Calculated properties

formula & symmetry & case & theory & computed band gap [eV] & experiment \\
\hline
zirconium(IV) sulfide & Pca2_1, #29 & at 7.5 GPa & r²SCAN & 1.11 & ZrS2 (P-3m1) at ambient pressure: band gap = 1.82 eV \\
scheelite lanthanum niobate & - & +2% isotropic strain within the (001) plane & HSE06@PBE & 6.13 & unstrained LaNbO4 (monoclinic fergusonite, C2/c): band gap = 4.35 eV (powder, UV-vis diffuse reflectance) \\
SrFeO2 & P4/mmm, #123 & ferromagnetic & WC & 0.00 & - \\
AlB5N6 & P31m, #157 & - & HSE06@PBE & 6.53 & - \\
AgBiO2 & P4mm & at 1.5 GPa & HSE06 & 0.76 & - \\
ordered Ga0.5Al1.5O3 & R3, #146 & ε_[0001] = +1%, uniaxial & PBEsol & 4.71 & Ga0.5Al1.5O3 (alloy, R-3c): band gap = 7.88 eV (film, XPS energy-loss onset) \\
silver tantalate & Pm-3m, #221 & lattice fixed to that of KTaO3 & GW (G0W0 from LDA) & 2.86 & - \\
Ni2Cu3 & I4/mmm, #139 & ε = +3% along [110], all other strain components zero & PBEsol & 0.00 & - \\